Simulation summary

Within PET-MAD-S 1.6 (machine-learned potential), tetragonal Ti5C2N3 (space group I4/mmm) (under biaxial strain of -1% in the (110) plane) is found to have a V/N of 10 Å^3/atom. WZ InAs was studied in LDA, where its V/N equals 27 Å^3/atom. When InAs (F-43m) is measured, the volume is 27.79 Å³/atom (diffraction). monoclinic Ni3PdSi4 (space group Pm) was studied in MACE-MPA-0 (machine-learned potential), where its V/N equals 13 Å^3/atom. Within PET-OMAD-S (machine-learned potential), rhombohedral In2PSb (space group R3m) (under biaxial strain of -0.8% in the (11-20) plane) is found to have a V/N of 29 Å^3/atom. Within MACE-MPA-0 (machine-learned potential), monoclinic Cd2SeTe (space group P2) is found to have a V/N of 29 Å^3/atom. Within GFN1-xTB (tight binding), SiGe (space group Pmma) (-1.2% biaxial strain in the (100) plane) is found to have a V/N of 23 Å^3/atom. Within r2SCAN+rVV10, trigonal Tl4HfSnF12 (space group P-3m1) is found to have a V/N of 16 Å^3/atom. Within PET-OMat-S (machine-learned potential), monoclinic Ti2FeSeS2 (space group C2) is found to have a V/N of 16 Å^3/atom. Within WC, rhombohedral In2Ga3PSb4 (space group R3m) (under biaxial strain of -1% in the (10-10) plane) is found to have a V/N of 29 Å^3/atom. Within PET-MAD-S 1.6+D3(BJ) (machine-learned potential), monoclinic Sb2SSeI2 (space group P21/m) (-1.6% strain applied along the [001] axis) is found to have a V/N of 31 Å^3/atom. tetragonal InS (space group I4/mcm) was studied in PBE, where its V/N equals 26 Å^3/atom. In experiments on InS (Pnnm), the volume is 23.29 Å³/atom (diffraction). β-TiPt was studied in PBEsol, where its V/N equals 15 Å^3/atom. When it is measured, the volume is 16.26 Å³/atom (diffraction). wurtzite GaAs was studied in PBEsol+D3(BJ), where its V/N equals 22 Å^3/atom. In experiments on GaAs (F-43m), the volume is 22.59 Å³/atom (diffraction). NaLiNb2O6 (space group R3) was studied in PBE, where its V/N equals 12 Å^3/atom. Within PBEsol, orthorhombic Zr4CN3 (space group Pmmm) (P = 3 GPa) is found to have a V/N of 12 Å^3/atom. Within MACE-MPA-0 (machine-learned potential), PbSiCSn (space group P3m1) is found to have a V/N of 21 Å^3/atom.